DFT results

| crystal | space group | measured | theory | remark | result |
|---|---|---|---|---|---|
| YF3 (yttrium(III) fluoride) | P-3c1 | - | HSE06 | - | calculated lowest direct bandgap 10.02 eV; calculated Eg^SOC 10.01 eV |
| Na10SrSi12 | I-43m | - | HSE06 | - | calculated lowest direct bandgap 1.47 eV; calculated Eg^SOC 1.36 eV |
| LiCaAl3N4 | I41/a | - | HSE06 | - | calculated lowest direct bandgap 4.56 eV; calculated Eg^SOC 4.26 eV |
| Pm6TcO12 | R-3 | - | HSE06 | 4f levels left out | calculated lowest direct bandgap 1.63 eV |
| thortveitite-type Mn2P2O7 | C2/m | - | GW (G0W0@r2SCAN) | - | calculated lowest direct bandgap 6.32 eV; calculated Eg^SOC 6.30 eV; spectral weight of the quasiparticle peak at the VBM 0.79; CBM quasiparticle weight Z 0.83 |
| Na6O(SeO4)2 | Fm-3m | - | r²SCAN | - | calculated lowest direct bandgap 2.22 eV |
| CuAs2F8 | C2/m | - | HSE06 | - | calculated lowest direct bandgap 4.35 eV |
| Fr2AuO2 | I4/mmm | - | HSE06 | - | calculated lowest direct bandgap 1.53 eV |
| RbBaTaO4 | P21/m | - | HSE06 | - | calculated lowest direct bandgap 5.18 eV; calculated Eg^SOC 5.17 eV; calculated lowest direct bandgap including spin-orbit interaction 5.17 eV |
| Sr3GeH2 | Cmcm | - | HSE06 | - | calculated lowest direct bandgap 0.77 eV; calculated Eg^SOC 0.76 eV |
| FeGaO3 | P1 | FeGaO3 (rhombohedral, R3c): band gap 2.26 eV (film, nanostructure, UV-vis absorption) | r2SCAN+U | - | calculated lowest direct bandgap 2.54 eV |
| TlMn2SbCl8 | C2/m | - | HSE06 | - | calculated lowest direct bandgap 3.21 eV; calculated Eg^SOC 3.10 eV |
| KPr(SO4)2 | P-1 | - | HSE06 | 4f levels left out | calculated lowest direct bandgap 7.50 eV |
| Cs2CdSn | Cmcm | - | r²SCAN | - | calculated lowest direct bandgap 0.46 eV; calculated Eg^SOC 0.46 eV |
| FeCm3O6 | Cmc21 | - | HSE06 | - | calculated lowest direct bandgap 3.70 eV; calculated Eg^SOC 3.39 eV |
| Sr3AlHO4 | I4/mcm | - | HSE06 | - | calculated lowest direct bandgap 6.06 eV; calculated Eg^SOC 6.05 eV |
| C16H20O2 | P-1 | - | HSE06 | - | calculated lowest direct bandgap 3.82 eV; calculated Eg^SOC 3.76 eV |
| SrPt(SO4)2 | C2/m | - | HSE06 | - | calculated lowest direct bandgap 3.83 eV; calculated Eg^SOC 3.76 eV; calculated lowest direct bandgap including spin-orbit interaction 3.76 eV |
| C15H11FO | P-1 | - | HSE06 | - | calculated lowest direct bandgap 3.15 eV; calculated Eg^SOC 3.13 eV |
| (NH4)2In2B2P4O16(OH)2 | P-1 | - | HSE06 | - | calculated lowest direct bandgap 6.39 eV; calculated Eg^SOC 6.32 eV |
| C15H15N3O2S | P-1 | - | HSE06 | - | calculated lowest direct bandgap 3.28 eV; calculated Eg^SOC 3.28 eV |
| K3Tl3CaI8 | R-3m | - | r2SCAN+rVV10 | - | calculated lowest direct bandgap 3.55 eV; calculated Eg^SOC 3.13 eV |
| Sr4RhBr5 | C2/m | - | HSE06 | - | calculated lowest direct bandgap 1.36 eV; calculated Eg^SOC 1.33 eV |
| AgTa(AsO4)2 | P-3m1 | - | r²SCAN | - | calculated lowest direct bandgap 3.55 eV; calculated Eg^SOC 3.27 eV |